Relaxed structures from a DFT study of Si on Sr's site in SrBi2Ta2O9 (Cmc21)

They can include metastable forms and reference structures, such as a clean host or a free molecule. Learned potentials proposed many of the starting structures, and made any amorphous part.

A periodic cell (Bi36O162SiSr17Ta36, charge +1, atomic moments summing to 0.6 μB), relaxed in r2SCAN:
252
Lattice="12.5713 8.3291 0 12.5713 -8.3291 0 0 0 -16.6749" pbc="T T T"
O 12.62 7.548 -16.635
Bi 5.095 1.513 -16.352
Bi 20.03 1.508 -16.388
Bi 7.58 -1.23 -16.291
Bi 17.568 -1.244 -16.3
Bi 7.485 4.306 -16.295
Bi 17.647 4.318 -16.31
Si 12.18 -7.603 -16.088
O 23.132 0.281 -15.7
O 10.439 -2.671 -15.544
O 14.695 -2.682 -15.531
O 2.42 0.072 -15.479
O 10.473 2.9 -15.54
O 14.672 2.859 -15.505
O 10.868 0.078 -15.372
O 14.271 0.062 -15.386
O 14.271 5.642 -15.403
O 10.878 5.707 -15.372
O 14.459 -5.454 -15.29
O 10.725 -5.444 -15.265
O 6.343 -2.713 -15.095
O 18.799 -2.71 -15.101
O 6.292 0.069 -15.104
O 18.842 0.074 -15.126
O 6.306 2.841 -15.106
O 18.851 2.833 -15.111
O 12.616 -7.304 -14.509
O 12.571 -1.639 -14.085
O 8.625 -1.013 -14.098
O 16.523 -1.014 -14.111
O 12.569 3.966 -14.08
O 16.534 4.545 -14.129
O 8.624 4.556 -14.13
Sr 12.591 -4.172 -14.012
Ta 10.478 -1.396 -14.015
Ta 14.674 -1.395 -14.02
Ta 2.251 1.4 -14.005
Sr 12.579 1.4 -13.973
Ta 10.464 4.165 -13.996
Ta 14.696 4.173 -14.009
Ta 22.902 1.445 -13.92
O 21.095 1.617 -13.913
O 4.06 1.707 -13.888
Sr 12.604 6.835 -13.872
Bi 7.509 -4.319 -13.511
Bi 17.612 -4.345 -13.5
Bi 20.085 -1.564 -13.518
Bi 5.061 -1.549 -13.526
Bi 7.569 1.204 -13.503
Bi 17.593 1.208 -13.521
O 10.468 -2.902 -12.766
O 14.678 -2.882 -12.75
O 23.156 -0.132 -12.836
O 10.442 2.682 -12.762
O 1.979 -0.072 -12.735
O 14.691 2.701 -12.738
O 10.951 -5.687 -12.589
O 14.191 -5.667 -12.62
O 10.872 -0.075 -12.602
O 14.277 -0.062 -12.615
O 10.856 5.468 -12.584
O 14.309 5.484 -12.595
O 6.316 -2.867 -12.323
O 18.835 -2.872 -12.314
O 6.286 -0.088 -12.318
O 18.86 -0.089 -12.326
O 6.345 2.703 -12.3
O 18.808 2.704 -12.309
O 8.658 -4.59 -11.367
O 16.496 -4.585 -11.364
O 3.969 -1.707 -11.356
O 21.19 -1.709 -11.367
O 12.564 -3.919 -11.304
O 8.628 1.006 -11.324
O 16.523 1.01 -11.322
O 12.57 1.635 -11.312
Ta 10.492 -4.161 -11.206
Ta 14.653 -4.195 -11.236
Ta 2.121 -1.399 -11.211
Sr 12.585 -1.393 -11.209
Ta 10.482 1.366 -11.22
Ta 14.675 1.367 -11.226
Sr 12.583 4.157 -11.173
Ta 10.471 6.92 -11.212
O 12.569 7.129 -11.248
Sr 12.6 -6.994 -11.132
Bi 5.047 1.555 -10.757
Bi 20.1 1.556 -10.751
Bi 7.557 -1.205 -10.718
Bi 17.594 -1.21 -10.724
Bi 7.535 4.33 -10.726
Bi 17.613 4.33 -10.72
O 10.43 -2.687 -9.973
O 14.687 -2.718 -9.962
O 2.126 0.085 -9.954
O 23.023 0.129 -10.019
O 10.464 2.867 -9.967
O 14.679 2.845 -9.945
O 10.888 -5.482 -9.818
O 14.267 -5.505 -9.829
O 14.266 0.047 -9.838
O 10.88 0.061 -9.823
O 10.821 5.629 -9.812
O 14.319 5.609 -9.825
O 6.31 -2.68 -9.538
O 18.843 -2.68 -9.54
O 6.279 0.098 -9.536
O 18.864 0.099 -9.539
O 6.301 2.873 -9.545
O 18.846 2.874 -9.544
O 21.195 1.771 -8.55
O 12.575 -7.199 -8.516
O 12.567 -1.641 -8.528
O 8.635 -0.997 -8.537
O 16.515 -1.011 -8.545
O 3.959 1.775 -8.541
O 12.573 3.942 -8.525
O 8.611 4.528 -8.511
O 16.541 4.519 -8.526
Ta 10.471 -6.931 -8.444
Sr 12.586 -4.163 -8.401
Ta 10.48 -1.381 -8.431
Ta 14.668 -1.384 -8.438
Ta 2.115 1.401 -8.434
Sr 12.586 1.409 -8.42
Ta 10.461 4.169 -8.427
Ta 14.688 4.175 -8.43
Sr 12.581 6.928 -8.405
Bi 17.589 -4.355 -7.956
Bi 7.536 1.22 -7.952
Bi 17.607 1.217 -7.955
Bi 7.557 -4.358 -7.948
Bi 5.039 -1.569 -7.943
Bi 20.113 -1.57 -7.947
O 10.455 -2.87 -7.183
O 14.68 -2.858 -7.169
O 2.131 -0.086 -7.175
O 23.022 -0.114 -7.218
O 10.46 2.677 -7.179
O 14.68 2.7 -7.156
O 10.871 -5.623 -7.045
O 14.274 -5.609 -7.049
O 10.887 -0.063 -7.037
O 14.271 -0.052 -7.049
O 10.871 5.476 -7.033
O 14.288 5.495 -7.045
O 6.311 -2.884 -6.754
O 18.833 -2.877 -6.758
O 6.286 -0.108 -6.761
O 18.855 -0.108 -6.762
O 6.297 2.687 -6.753
O 18.85 2.678 -6.757
O 8.628 -4.575 -5.757
O 16.522 -4.56 -5.761
O 3.961 -1.782 -5.75
O 21.193 -1.778 -5.76
O 8.63 0.995 -5.751
O 12.569 -3.927 -5.734
Ta 23.04 -1.388 -5.658
O 16.519 1.005 -5.739
Ta 10.481 1.357 -5.663
O 12.57 1.646 -5.721
O 12.577 7.178 -5.74
Sr 12.578 -6.955 -5.634
Ta 10.481 -4.19 -5.646
Ta 14.672 -4.191 -5.642
Ta 2.115 -1.385 -5.649
Sr 12.585 -1.408 -5.625
Ta 14.668 1.381 -5.639
Sr 12.587 4.174 -5.64
Bi 7.557 -1.208 -5.19
Bi 17.575 -1.203 -5.21
Bi 7.514 4.318 -5.208
Bi 17.622 4.322 -5.194
Bi 4.997 1.57 -5.133
Bi 20.149 1.568 -5.148
O 10.442 -2.682 -4.405
O 14.698 -2.69 -4.394
O 2.129 0.081 -4.393
O 23.024 0.104 -4.429
O 10.44 2.878 -4.396
O 14.679 2.863 -4.355
O 10.875 -5.488 -4.253
O 14.275 -5.496 -4.265
O 10.877 0.068 -4.257
O 14.263 0.056 -4.266
O 14.268 5.616 -4.257
O 10.879 5.635 -4.244
O 6.316 -2.695 -3.997
O 18.827 -2.681 -4.012
O 6.277 0.074 -3.967
O 18.868 0.059 -3.971
O 6.301 2.859 -3.974
O 18.851 2.851 -3.977
O 12.582 -7.194 -3.026
O 12.57 -1.635 -2.96
O 8.627 -0.997 -2.963
O 16.517 -0.992 -2.969
O 21.219 1.748 -2.991
O 3.929 1.778 -2.994
O 8.638 4.589 -2.954
Ta 10.478 -1.391 -2.868
Ta 14.668 -1.392 -2.868
Sr 12.582 1.406 -2.854
O 12.558 3.952 -2.933
Ta 10.469 4.157 -2.918
Ta 14.666 4.213 -2.857
O 16.51 4.578 -2.936
Sr 12.585 6.974 -2.868
Ta 10.514 -6.939 -2.842
Ta 14.634 -6.936 -2.826
Sr 12.573 -4.18 -2.82
Bi 5.082 -1.576 -2.451
Bi 20.032 -1.559 -2.505
Bi 17.549 -4.352 -2.378
Bi 7.596 -4.347 -2.39
Bi 7.562 1.203 -2.41
Bi 17.567 1.204 -2.428
O 23.01 -0.161 -1.669
O 10.485 -2.863 -1.608
O 14.661 -2.844 -1.597
O 2.197 -0.127 -1.631
O 10.454 2.713 -1.615
O 14.664 2.738 -1.583
O 10.848 -5.607 -1.491
O 14.291 -5.582 -1.506
O 10.877 -0.048 -1.488
O 14.263 -0.038 -1.497
O 14.211 5.557 -1.45
O 10.907 5.522 -1.431
O 6.347 -2.868 -1.218
O 18.819 -2.852 -1.22
O 6.274 -0.065 -1.184
O 18.859 -0.061 -1.206
O 6.299 2.682 -1.202
O 18.843 2.678 -1.218
O 8.628 -4.546 -0.257
O 16.525 -4.535 -0.267
O 4.041 -1.803 -0.182
O 8.626 1.014 -0.203
O 16.517 1.022 -0.225
O 12.567 1.631 -0.174
Ta 10.342 6.851 -0.163
Ta 10.491 -4.224 -0.091
Ta 14.654 -4.232 -0.092
O 12.572 -3.938 -0.1
O 21.113 -1.694 -0.07
Ta 2.25 -1.372 -0.082
Sr 12.573 -1.414 -0.08
Ta 10.478 1.375 -0.105
Ta 14.669 1.371 -0.106
Sr 12.59 4.126 -0.063

A periodic cell (Bi16O72SiSr7Ta16, charge +2), relaxed in r2SCAN with forces of up to 0.23 eV/Å left:
112
Lattice="0 0 -11.1166 0 11.1055 -5.5583 12.5713 -2.7764 0" pbc="T T T"
O 0.045 11.01 -16.549
O 10.193 8.187 -15.276
O 6.319 8.365 -15.161
O 8.638 4.531 -14.224
O 3.923 7.317 -14.241
Ta 10.475 4.204 -14.088
Ta 2.088 6.992 -14.095
O 12.567 3.926 -14.023
Sr 12.556 6.859 -13.992
Bi 5.043 3.962 -13.63
Bi 7.515 6.734 -13.605
Bi 5.079 9.547 -13.633
O 10.81 5.573 -12.716
O 1.753 8.349 -12.711
O 10.41 2.821 -12.601
O 2.167 5.597 -12.615
O 10.414 8.408 -12.57
O 6.3 2.671 -12.395
O 6.257 5.431 -12.385
O 6.287 8.205 -12.399
Ta 10.527 1.389 -11.335
Ta 2.053 4.177 -11.339
O 0.005 4.423 -11.284
O 8.603 6.55 -11.328
Sr -0.001 6.953 -11.306
O 12.568 7.148 -11.346
O 3.966 9.313 -11.294
O 8.731 0.873 -11.179
O 3.85 3.66 -11.186
Ta 10.449 6.896 -11.209
Ta 2.122 9.671 -11.21
Bi 7.515 -1.211 -10.856
Bi 5.052 1.585 -10.856
Bi 7.552 4.347 -10.808
Bi 5.022 7.138 -10.847
Si 0.018 1.332 -10.207
O 11.234 -0.454 -10.142
O 1.363 2.337 -10.132
O 10.883 5.487 -9.933
O 1.678 8.273 -9.923
O 10.53 2.635 -9.774
O 2.052 5.431 -9.785
O 10.48 8.252 -9.83
O 2.458 -0.117 -9.733
O 6.245 0.057 -9.604
O 6.313 2.87 -9.605
O 6.275 5.653 -9.608
O 6.311 8.409 -9.612
O 8.547 -0.961 -8.551
O 0.019 0.964 -8.577
O 8.65 4.558 -8.591
O 3.914 7.369 -8.552
O 4.043 1.844 -8.536
O 12.567 3.957 -8.464
Sr 0.011 4.232 -8.499
Sr 12.566 6.993 -8.526
Ta 10.306 -1.441 -8.415
Ta 2.286 1.337 -8.412
Ta 10.487 4.177 -8.443
Ta 2.079 6.967 -8.44
Bi 7.488 1.251 -8.053
Bi 5.042 4.043 -8.054
Bi 7.517 6.804 -8.11
Bi 5.045 9.529 -8.084
O 10.864 0.056 -7.286
O 1.718 2.825 -7.273
O 2.1 5.612 -7.05
O 10.926 5.652 -7.095
O 10.339 8.34 -7.081
O 1.619 8.425 -7.086
O 2.181 0.062 -7.027
O 10.456 2.846 -7.034
O 6.307 8.25 -6.855
O 6.257 -0.08 -6.828
O 6.292 2.727 -6.811
O 6.287 5.49 -6.839
O 8.621 0.988 -5.817
O 12.567 1.573 -5.798
O 3.953 3.785 -5.815
O 8.543 6.554 -5.752
O 4.008 9.32 -5.798
Sr 0.005 1.345 -5.734
Ta 10.473 1.342 -5.714
Ta 2.105 4.125 -5.715
Sr 12.567 4.102 -5.738
Ta 10.305 6.979 -5.682
Ta 2.245 9.778 -5.684
Bi 7.587 -1.189 -5.266
Bi 7.512 4.279 -5.297
Bi 5.072 7.065 -5.279
Bi 4.985 1.55 -5.249
O 10.861 -0.082 -4.453
O 1.711 2.708 -4.445
O 10.961 5.563 -4.403
O 1.597 8.366 -4.395
O 2.073 -0.057 -4.299
O 10.506 2.708 -4.293
O 2.053 5.505 -4.308
O 6.294 0.098 -4.048
O 6.3 2.834 -4.038
O 6.233 5.566 -4.044
O 8.644 -0.984 -3.093
O 3.933 1.762 -3.098
O 12.567 -1.61 -3.038
Sr 0.003 4.155 -3.031
Ta 10.506 -1.373 -2.886
Ta 2.072 1.408 -2.892
Bi 7.554 1.186 -2.518
O 10.839 0.113 -1.7
O 1.739 2.882 -1.693
O 2.237 -0.006 -1.557
O 6.3 -0.086 -1.283

A periodic cell (Bi16O72SiSr7Ta16, charge +2), relaxed in r2SCAN with forces of up to 0.17 eV/Å left:
112
Lattice="0 0 -11.1166 0 11.1055 -5.5583 12.5713 -2.7764 0" pbc="T T T"
O 10.413 8.328 -15.453
O 1.708 8.314 -15.403
O 6.309 8.389 -15.102
Ta 10.47 4.21 -14.053
O 8.623 4.542 -14.093
O 3.975 7.308 -14.068
O 0.007 6.692 -13.974
Ta 2.131 6.986 -14.047
Sr 0.013 9.682 -13.994
Bi 5.08 3.968 -13.621
Bi 5.04 9.52 -13.561
Bi 7.564 6.746 -13.537
O 10.388 2.602 -12.755
O 2.181 5.408 -12.72
O 10.404 8.283 -12.723
O 10.845 5.485 -12.6
O 1.744 8.284 -12.614
O 1.301 2.631 -12.44
O 6.33 2.7 -12.352
O 6.278 5.479 -12.33
O 6.355 8.281 -12.317
O 8.581 0.925 -11.265
Ta 10.318 1.469 -11.251
Si 0.002 2.745 -11.255
O 4.003 3.705 -11.289
O 0.001 4.436 -11.306
O 8.618 6.565 -11.325
O 3.979 9.342 -11.322
O 0.01 9.962 -11.29
Ta 2.265 4.238 -11.248
Ta 10.455 6.928 -11.224
Sr 0.013 6.989 -11.219
Ta 2.144 9.706 -11.222
Bi 7.535 -1.257 -10.776
Bi 5.071 1.517 -10.807
Bi 7.512 4.331 -10.797
Bi 5.069 7.129 -10.744
O 11.282 -0.068 -10.059
O 1.292 2.694 -10.07
O 2.162 -0.032 -9.855
O 10.406 2.755 -9.904
O 2.181 5.492 -9.87
O 1.744 8.343 -9.864
O 10.399 8.41 -9.928
O 10.851 5.583 -9.849
O 6.31 2.846 -9.572
O 6.279 5.626 -9.552
O 6.266 0.055 -9.547
O 6.325 8.428 -9.546
O 8.771 -0.844 -8.715
O 3.802 1.948 -8.741
O 0.019 6.695 -8.592
Ta 10.561 -1.418 -8.475
Ta 2.024 1.362 -8.474
O 8.631 4.535 -8.499
O 3.963 7.301 -8.54
O 0.007 1.068 -8.368
Ta 10.472 4.205 -8.403
Ta 2.113 6.977 -8.403
Sr 0.017 9.695 -8.427
Sr 0.009 4.245 -8.341
Bi 7.565 1.217 -8.032
Bi 5.029 3.992 -8.036
Bi 7.583 6.732 -7.959
Bi 5.012 9.514 -7.947
O 10.511 2.709 -7.155
O 10.459 8.173 -7.214
O 2.193 -0.014 -7.131
O 10.885 -0.019 -7.109
O 1.7 2.772 -7.117
O 2.094 5.508 -7.12
O 10.922 5.47 -7.054
O 1.688 8.263 -7.064
O 6.301 -0.103 -6.789
O 6.244 2.631 -6.821
O 6.292 5.439 -6.774
O 6.3 8.206 -6.763
O 8.619 1.022 -5.79
O 3.962 3.758 -5.764
O 8.683 6.477 -5.791
O 3.92 9.282 -5.785
Sr 0.007 1.389 -5.67
Ta 10.459 1.352 -5.674
Ta 2.124 4.125 -5.667
O 0.011 4.375 -5.703
Ta 10.537 6.975 -5.677
Ta 2.074 9.748 -5.671
O 0.007 9.87 -5.702
Sr 0.014 6.908 -5.647
Bi 7.514 -1.244 -5.257
Bi 5.044 1.563 -5.273
Bi 7.587 4.368 -5.239
Bi 5.041 7.09 -5.218
O 10.492 2.824 -4.369
O 10.861 0.047 -4.253
O 2.184 0.058 -4.339
O 1.712 2.809 -4.258
O 2.102 5.579 -4.339
O 10.889 5.557 -4.275
O 6.281 0.083 -4.024
O 6.291 2.832 -4.024
O 6.304 5.618 -4.008
O 0.006 1.08 -3.087
Sr 0.006 4.239 -3.008
Ta 10.548 -1.426 -2.881
Ta 2.038 1.354 -2.875
O 8.761 -0.884 -2.752
O 3.826 1.902 -2.771
Bi 7.52 1.178 -2.509
O 2.127 -0.125 -1.62
O 11.28 -0.163 -1.313
O 6.272 -0.103 -1.237

A periodic cell (Bi16O72SiSr7Ta16), relaxed in r2SCAN with forces of up to 0.27 eV/Å left:
112
Lattice="0 0 -11.1166 0 11.1055 -5.5583 12.5713 -2.7764 0" pbc="T T T"
O 10.325 8.369 -15.463
O 1.73 8.362 -15.4
O 6.3 8.428 -15.11
O 8.602 4.545 -14.095
O 0 6.699 -14.056
O 3.967 7.32 -14.105
Ta 10.456 4.21 -14.015
Ta 2.115 6.987 -14.015
Sr 0 9.685 -13.995
Bi 5.034 3.975 -13.546
Bi 7.525 6.752 -13.531
Bi 5.044 9.553 -13.521
O 10.41 2.741 -12.693
O 1.754 2.808 -12.697
O 2.163 5.516 -12.694
O 10.525 8.289 -12.73
O 10.866 5.519 -12.63
O 1.708 8.296 -12.628
O 6.3 2.676 -12.334
O 6.258 5.452 -12.326
O 6.302 8.233 -12.334
O 0.001 4.465 -11.359
O 8.623 6.58 -11.355
Ta 10.497 1.405 -11.273
Ta 2.076 4.183 -11.273
O 3.949 9.364 -11.345
O -0.001 9.936 -11.283
O 8.666 0.958 -11.234
O 3.905 3.731 -11.233
Ta 10.471 6.934 -11.198
Sr 0.001 6.962 -11.21
Ta 2.101 9.711 -11.197
Bi 7.525 -1.195 -10.772
Bi 5.042 1.581 -10.777
Bi 7.544 4.353 -10.741
Bi 5.046 7.129 -10.745
Si 0.002 1.686 -10.481
O 10.44 8.401 -9.963
O 11.118 -0.054 -9.92
O 2.253 0.043 -9.908
O 1.455 2.724 -9.919
O 10.496 2.783 -9.898
O 2.08 5.563 -9.899
O 10.852 5.585 -9.852
O 1.722 8.363 -9.85
O 6.265 0.104 -9.551
O 6.297 2.886 -9.555
O 6.287 5.666 -9.551
O 6.296 8.443 -9.551
O 0.002 1.08 -8.775
O 8.62 -0.944 -8.553
O 8.616 4.54 -8.555
O 3.952 1.842 -8.55
O 0.002 6.74 -8.515
O 3.959 7.322 -8.541
Ta 10.409 -1.386 -8.43
Ta 2.163 1.391 -8.429
Ta 10.468 4.183 -8.425
Sr 0 4.27 -8.393
Ta 2.105 6.96 -8.424
Sr 0 9.737 -8.389
Bi 7.515 1.256 -7.962
Bi 5.048 4.04 -7.966
Bi 5.001 9.524 -7.951
Bi 7.576 6.781 -7.942
O 2.051 -0.042 -7.175
O 10.461 2.705 -7.161
O 2.114 5.477 -7.164
O 10.421 8.205 -7.22
O 10.925 -0.045 -7.116
O 1.646 2.729 -7.115
O 10.856 5.491 -7.063
O 1.714 8.265 -7.061
O 6.276 -0.086 -6.774
O 6.288 2.707 -6.765
O 6.286 5.479 -6.768
O 6.304 8.245 -6.768
O 8.638 0.995 -5.792
O 3.933 3.765 -5.792
O 8.646 6.524 -5.789
O 3.924 9.299 -5.797
Ta 10.482 1.375 -5.659
Ta 2.088 4.152 -5.658
O 0.001 4.427 -5.741
Ta 10.502 6.984 -5.67
O 0 9.821 -5.696
Ta 2.07 9.761 -5.671
Sr -0.001 1.359 -5.621
Sr -0.001 6.971 -5.638
Bi 7.564 -1.205 -5.161
Bi 5.008 1.569 -5.159
Bi 7.546 4.367 -5.192
Bi 5.009 7.147 -5.184
O 2.124 0.075 -4.409
O 10.452 2.817 -4.359
O 2.119 5.595 -4.362
O 10.88 0.022 -4.328
O 1.691 2.799 -4.326
O 10.841 5.582 -4.284
O 6.293 0.119 -3.989
O 6.297 2.871 -3.976
O 6.246 5.631 -3.986
O 12.569 -1.637 -3.06
O 8.647 -1.002 -3.015
O 3.924 1.76 -3.018
Sr 0 4.175 -2.887
Ta 10.52 -1.364 -2.846
Ta 2.052 1.412 -2.846
Bi 7.548 1.193 -2.433
O 2.143 -0.127 -1.664
O 10.82 0.032 -1.58
O 6.276 -0.088 -1.216

A periodic cell (Bi16O72SiSr7Ta16), relaxed in r2SCAN with forces of up to 0.30 eV/Å left:
112
Lattice="0 0 -11.1166 0 11.1055 -5.5583 12.5713 -2.7764 0" pbc="T T T"
O 10.627 8.547 -15.649
O 1.743 8.373 -15.409
O 6.287 8.439 -15.135
O 12.564 3.935 -14.106
O 8.621 4.554 -14.096
O 3.974 7.298 -14.113
Ta 10.478 4.216 -14.01
Ta 2.123 6.961 -14.015
Sr 0.038 9.695 -13.986
Bi 5.003 3.992 -13.518
Bi 7.523 6.761 -13.537
Bi 5.041 9.567 -13.535
O 10.489 8.201 -12.824
O 10.451 2.715 -12.734
O 1.76 2.789 -12.674
O 2.099 5.499 -12.741
O 10.889 5.492 -12.614
O 1.715 8.289 -12.635
O 6.301 2.68 -12.344
O 6.263 5.462 -12.331
O 6.293 8.236 -12.349
O 3.961 3.812 -11.353
O 8.633 6.559 -11.358
O 3.955 9.378 -11.355
O 8.648 0.991 -11.297
Ta 10.491 1.387 -11.292
O 0.005 4.435 -11.289
O 12.556 7.171 -11.29
Ta 2.09 4.134 -11.234
Sr 0.047 6.943 -11.213
Ta 10.487 6.919 -11.201
Ta 2.109 9.734 -11.23
Bi 7.496 -1.208 -10.816
Bi 5.061 1.579 -10.78
Bi 7.551 4.359 -10.756
Bi 5.038 7.124 -10.769
Si 12.116 -1.437 -10.525
O 2.113 5.658 -9.986
O 10.436 8.443 -10.033
O 10.966 -0.069 -9.917
O 2.288 0.042 -9.914
O 10.462 2.799 -9.932
O 1.716 8.398 -9.851
O 1.823 2.88 -9.78
O 10.863 5.6 -9.838
O 6.271 0.102 -9.574
O 6.308 2.883 -9.554
O 6.286 5.669 -9.565
O 6.301 8.422 -9.556
O 12.57 -1.646 -8.799
O 8.635 4.556 -8.565
O 8.568 -1.062 -8.528
Ta 2.2 1.421 -8.475
O 12.564 3.933 -8.534
Ta 10.477 4.144 -8.461
Sr 0.028 4.193 -8.455
Ta 2.113 6.961 -8.458
O 3.968 7.332 -8.539
Ta 10.367 -1.374 -8.375
O 4.024 1.75 -8.448
Sr 0.038 9.738 -8.407
Bi 7.508 1.26 -7.964
Bi 5.043 4.018 -7.957
Bi 7.54 6.797 -7.991
Bi 4.974 9.521 -7.964
O 10.444 8.174 -7.283
O 2.003 -0.046 -7.188
O 10.45 2.68 -7.194
O 2.112 5.453 -7.216
O 10.903 -0.077 -7.103
O 1.654 2.696 -7.08
O 1.712 8.258 -7.074
O 10.869 5.477 -7.046
O 6.273 -0.081 -6.783
O 6.317 2.714 -6.763
O 6.29 5.483 -6.782
O 6.302 8.259 -6.783
O 8.648 0.986 -5.8
O 12.562 1.645 -5.772
O 3.944 3.78 -5.809
O 3.944 9.291 -5.827
Ta 2.093 4.142 -5.685
O 8.649 6.62 -5.725
Ta 10.504 6.914 -5.735
Ta 2.087 9.755 -5.671
O 0.037 9.866 -5.718
Sr 0.039 1.367 -5.62
Ta 10.488 1.4 -5.647
Sr 0.041 6.955 -5.644
Bi 7.561 -1.204 -5.164
Bi 5.008 1.568 -5.163
Bi 7.536 4.359 -5.176
Bi 5 7.141 -5.192
O 2.126 0.091 -4.42
O 10.438 2.864 -4.402
O 2.11 5.619 -4.415
O 10.891 0.052 -4.318
O 1.705 2.827 -4.31
O 10.845 5.647 -4.267
O 6.285 0.112 -4
O 6.309 2.871 -3.99
O 6.256 5.651 -3.996
O 0.006 1.144 -3.071
O 8.651 -1.01 -3.027
O 3.937 1.768 -3.022
Ta 10.522 -1.374 -2.878
Sr 0.031 4.17 -2.861
Ta 2.067 1.411 -2.845
Bi 7.538 1.209 -2.438
O 2.169 -0.129 -1.677
O 10.822 0.003 -1.574
O 6.25 -0.074 -1.223

A periodic cell (Bi16O72SiSr7Ta16), relaxed in r2SCAN with forces of up to 0.27 eV/Å left:
112
Lattice="0 0 -11.1166 0 11.1055 -5.5583 12.5713 -2.7764 0" pbc="T T T"
O 1.711 8.345 -15.413
O 10.415 8.321 -15.416
O 6.297 8.419 -15.114
O 8.621 4.541 -14.086
O 0.004 6.669 -14.057
O 3.956 7.302 -14.097
Ta 10.474 4.213 -14.031
Ta 2.094 6.991 -14.035
Sr 0.001 9.732 -14.03
Bi 5.1 4.002 -13.631
Bi 7.559 6.748 -13.521
Bi 5.024 9.532 -13.511
O 1.923 2.81 -12.668
O 10.894 5.54 -12.653
O 10.399 8.312 -12.687
O 10.476 2.784 -12.616
O 2.097 5.535 -12.646
O 1.689 8.304 -12.642
O 6.281 2.668 -12.377
O 6.277 5.439 -12.356
O 6.304 8.217 -12.339
O -0.001 4.08 -11.402
Ta 2.227 4.2 -11.256
O 8.633 6.539 -11.344
O 3.942 9.318 -11.316
O 0 9.98 -11.345
Ta 10.343 1.423 -11.25
Sr -0.001 6.9 -11.24
Ta 10.487 6.928 -11.221
Ta 2.09 9.706 -11.219
O 8.544 1.065 -11.115
O 4.027 3.845 -11.136
Si 0.004 2.274 -10.974
Bi 5.032 1.569 -10.752
Bi 7.547 4.349 -10.753
Bi 7.522 -1.209 -10.74
Bi 5.031 7.128 -10.745
O 2.179 0.01 -9.876
O 11.1 -0.019 -9.948
O 1.475 2.767 -9.94
O 10.587 2.773 -9.882
O 1.989 5.565 -9.905
O 10.904 5.565 -9.878
O 1.668 8.352 -9.869
O 10.49 8.356 -9.919
O 6.235 0.084 -9.55
O 6.309 2.863 -9.558
O 6.291 5.654 -9.557
O 6.296 8.427 -9.552
O 8.69 -0.914 -8.649
O 3.88 1.883 -8.636
O 8.636 4.535 -8.594
O 3.939 7.311 -8.585
O 0.003 6.726 -8.466
Ta 10.512 -1.395 -8.445
O 0.003 1.118 -8.395
Ta 2.062 1.382 -8.445
Sr 0.001 4.248 -8.361
Ta 10.487 4.201 -8.428
Ta 2.08 6.977 -8.428
Sr 0.001 9.782 -8.415
Bi 7.538 1.219 -7.983
Bi 5.042 4.005 -7.995
Bi 7.563 6.786 -7.963
Bi 4.99 9.524 -7.948
O 10.406 8.242 -7.187
O 2.182 -0.036 -7.148
O 10.862 0.009 -7.112
O 1.707 2.77 -7.097
O 10.45 2.754 -7.118
O 2.126 5.506 -7.143
O 10.862 5.526 -7.088
O 1.712 8.288 -7.079
O 6.275 -0.103 -6.798
O 6.298 2.699 -6.79
O 6.297 5.47 -6.78
O 6.284 8.224 -6.777
O 8.607 1.01 -5.769
O 3.965 3.779 -5.758
O 8.658 6.526 -5.77
O 3.914 9.291 -5.786
Sr 12.569 -1.382 -5.656
Ta 10.454 1.372 -5.663
Ta 2.116 4.15 -5.665
O 0.001 4.419 -5.726
Sr 0.001 6.957 -5.662
Ta 10.519 6.994 -5.676
O 0.005 9.84 -5.728
Ta 2.053 9.777 -5.68
Bi 7.566 -1.232 -5.181
Bi 5.006 1.56 -5.219
Bi 7.57 4.381 -5.239
Bi 5.002 7.141 -5.192
O 2.071 0.045 -4.38
O 10.857 0.012 -4.331
O 1.708 2.803 -4.317
O 10.447 2.783 -4.309
O 2.127 5.582 -4.339
O 10.867 5.554 -4.306
O 6.269 0.098 -4.024
O 6.326 2.84 -4.008
O 6.261 5.605 -3.992
O 8.618 -1.063 -3.081
O 3.95 1.719 -3.093
O 12.565 -1.552 -3.006
Ta 10.487 -1.368 -2.865
Ta 2.092 1.411 -2.872
Sr 12.566 1.367 -2.91
Bi 7.472 1.204 -2.502
O 2.165 -0.104 -1.651
O 10.635 0.06 -1.569
O 6.269 -0.1 -1.236
